Calculated properties

With WC, we obtain for hexagonal AlZnMg in P$\bar{6}$2m an energy of formation of -0.1 eV/atom.

Calculations on orthorhombic IrRhMo$_{2}$ in Pmmm with GGA-PBEsol yield a longitudinal speed of sound in a polycrystal of 6.326 km/s, a transverse speed of sound in a polycrystal of 3.611 km/s and an elastic Debye temperature of 491.1 K.

With SevenNet-l3i5 (machine-learned potential), we obtain for Cd3Hg2SSe4 in R3m a volume of 30 Å³/atom.

With LAK, we obtain for tetragonal Al$_{2}$PtIr$_{2}$FeTi$_{2}$ in P$\bar{4}$m2 a net moment of 0.1 μB/atom.

Calculations on monoclinic WBaAs$_{3}$ in C2/m with HSE yield a computed band gap of 0.0 eV.

Calculations on tetragonal HgNa$_{2}$S$_{2}$ in I4/mmm with PET-OMAD-S (machine-learned potential) yield a volume of 26 Å³/atom.

With vdW-DF3-opt1, we obtain for trigonal PbHfSe$_{3}$Te in P3m1 an energy of formation of -0.6 eV/atom.

With GGA-PBEsol, we obtain for Ge6SSe3Te2 in Pmm2 an energy of formation of -0.2 eV/atom.

With GGA-PBEsol, we obtain for monoclinic HgTi$_{2}$I$_{2}$Br$_{2}$ in C2/m a bulk modulus of 15 GPa.

Calculations on cubic Al$_{4}$RhCu$_{3}$ in Im$\bar{3}$m with RPA@r2SCAN (remark: doubtful: the cell and its end members may not have kept one structure) yield an energy of mixing from RhAl and CuAl in the Pm-3m structure of -49.73 meV/atom.

With MACE-MPA-0 (machine-learned potential), we obtain for TiTaNbAl9 in Fmm2 a lowest optical phonon at the zone centre (negative if imaginary) of 102.5 cm⁻¹.

Calculations on rhombohedral silver aluminum telluride in R$\bar{3}$m with r²SCAN yield a resistivity from phonons at 300 K (in the basal plane) of 168.6 μΩ cm, a resistivity from phonons at 300 K (along c) of 118.9 μΩ cm, an electron-phonon coupling constant λ of 0.666 and an electrons' mean free path at 300 K of 3.148 nm.

With r2SCAN+D3(BJ), we obtain for monoclinic In$_{2}$Ag$_{2}$Te$_{3}$Se in C2 a mean electron mass of 0.06 m_e.

Calculations on cubic AgLiPtSb in F$\bar{4}$3m with GGA-PBEsol yield a lowest optical phonon at the zone centre (negative if imaginary) of 105.5 cm⁻¹.

Calculations on orthorhombic ruthenium monophosphide in Cmcm with mBEEF yield a volume of 15 Å³/atom.

Calculations on triclinic HfSnSiGeO$_{7}$ in P1 (-2.4% uniaxial strain along [001]) with sX-LDA yield a computed smallest direct gap of 3.855 eV.

Measurements on unstrained WO3 (P21/c) find a band gap of 2.6 eV. Calculations on tetragonal tungsten trioxide in P4/ncc (-3% uniaxial strain along [110]) with DSH yield a computed band gap of 3.2 eV.

With GGA-PBEsol, we obtain for rhombohedral Al$_{4}$BAs$_{3}$Sb$_{2}$ in R3m an energy of formation of 0.0 eV/atom.

As measured, YScO3 (phase not stated) has a band gap of 5.8 eV (film, co-sputtered on Ge). With HSE, we obtain for YScO3 in Imma a computed band gap of 5.2 eV.

Calculations on cubic PbCoFeCr in F$\bar{4}$3m with HISS yield a density of states within about 0.2 eV of the Fermi level of 0.973 states/eV per atom, a spin polarisation near the Fermi level of -71.93 % and a largest spin moment on one atom of 4.200 μB.

Experiment gives SrO (Fm-3m) a highest zone-centre phonon of 227 cm⁻¹ (infrared dielectric response). With DFT-LDA, we obtain for hexagonal strontium oxide in P6$_{3}$/mmc (started as wurtzite) (remark: without LO-TO splitting) a top optical phonon of 337 cm-1.

With rSCAN, we obtain for monoclinic PtBa$_{4}$P in P2/m a density of states within about 0.2 eV of the Fermi level of 0.636 states/eV per atom.

With GGA-PBEsol, we obtain for vacancy-ordered double perovskite cesium hexabromostannate (remark: doubtful) a static permittivity of 7.

With r²SCAN, we obtain for SnSi3 in Imm2 (+0.8% uniaxial strain along [001]) a lowest optical phonon at the zone centre (negative if imaginary) of 50.63 cm⁻¹.